We ran r2SCAN meta-GGA on MgCu2-type Al$_2$Sr [Fd-3m] and found that its V/N is 23.5 Å3/atom.
When PoS$_2$ [P-3m1] is calculated with r2SCAN+D4, the V/N is 26.4 Å3/atom.
When NaCu2Se2 [C2/m] is calculated with r2SCAN+rVV10, the V/N is 20.8 Å3/atom.
We ran r2SCAN meta-GGA on AsPO4 [Cm] and found that its V/N is 13.1 Å3/atom. When AsPO4 (Pnma) is measured, the volume is 12.71 Å³/atom (diffraction).
When 3R-MoSeS [R3m] is calculated with r2SCAN+rVV10, the V/N is 19.2 Å3/atom.
We ran r2SCAN meta-GGA on intermetallic LiMgGa [P3m1] and found that its V/N is 17.5 Å3/atom.
When intermetallic SrPtAl [Pnma] is calculated with r2SCAN meta-GGA, the V/N is 22.7 Å3/atom.
We ran r2SCAN meta-GGA on Ti4GaC3 [R-3m] and found that its V/N is 11.9 Å3/atom.